According to GGA-PBEsol, ordered Si<sub>1.5</sub>Ge<sub>0.5</sub>C in I-4m2, tetragonal has a density of states N(E) averaged over approximately E<sub>F</sub> ± 0.2 eV of 0.200 states/eV per atom.
At the GGA-PBEsol level, YScTa2O8 in P2 (-1.6% uniaxial strain along [010]) (remark: doubtful) shows a m<sub>e</sub>* of 4.04 m_e.
According to GGA-PBE, InAlO3 in Cc (+3% uniaxial strain along [010]) has a m<sub>e</sub>* of 0.38 m_e.
At the GGA-PBEsol level, KCuNbN2 in P-4m2 (-0.8% biaxial strain in the (100) plane) shows a V/N of 16.6 Å3/atom.
At the r2SCAN+rVV10 level, RuWCrN3 in P3m1 shows a density of states N(E) averaged over approximately E<sub>F</sub> ± 0.2 eV of 0.552 states/eV per atom.
At the PET-OMat-S (machine-learned potential) level, ordered AlP<sub>0.5</sub>As<sub>0.25</sub>Sb<sub>0.25</sub> in Cm, monoclinic shows a Debye characteristic temperature from elastic data of 400.6 K.
According to GGA-PBE, RuNiTi<sub>2</sub> in P4/mmm, tetragonal (pressure: 6 GPa) has a V/N of 13.7 Å3/atom.
At the LDA+U level, ordered Ti<sub>0.5</sub>Zr<sub>0.5</sub>O<sub>2</sub> in P-4m2, tetragonal shows a computed direct band gap of 2.770 eV. Experiment gives Ti0.5Zr0.5O2 (alloy, Pbcn) a band gap of 3.65 eV (diffuse reflectance at room temperature).
At the GGA-PBEsol level, TaSiCSn in P3m1, trigonal (pressure: 20 GPa) shows a unit-cell edge length a of 2.998 Å, a cell parameter along the c axis of 22.55 Å, a crystal density of 9.642 g/cm3, a mean nearest-neighbour (NN) spacing of 2.115 Å, a minimum distance from Si to its nearest neighbors of 1.744 Å and a maximum first-shell bond length around silicon of 1.848 Å.
According to LAK, brookite TiO2 in Pbca has a computed direct band gap of 2.944 eV. In experiments on it, the band gap is 3.2 eV (brookite, direct).
At the GGA-PBEsol level, ordered Mg<sub>0.6</sub>Zn<sub>0.4</sub>O in I4/mmm, tetragonal shows a ΔH<sub>f</sub> of -2.25 eV per atom.
According to HSE, SnCdSe<sub>2</sub> in R3m, rhombohedral has a computed direct band gap of 1.367 eV.
According to HSE, K2ClBr in C2/m (+6.75% shear strain between [100] and [010]) has a computed direct band gap of 5.816 eV.
At the GGA-PBE level, BaSrZr2O6 in Imm2 shows a V/N of 14.7 Å3/atom.
According to WC, PdAg2ZnAl4 in Amm2 (+0.8% biaxial strain in the (010) plane) has a computed band-gap energy of 0.00 eV.
According to rev-vdW-DF2, Sn<sub>4</sub>AsF<sub>4</sub>Cl in Cm, monoclinic (biaxially strained by +2% in the (010) plane) has a unit-cell edge length a of 9.717 Å, a unit-cell parameter b of 7.615 Å, a cell parameter along the c axis of 5.920 Å, a crystal density of 5.029 g/cm3, a mean nearest-neighbour (NN) spacing of 2.334 Å and a minimum distance from Sn to its nearest neighbors of 2.133 Å.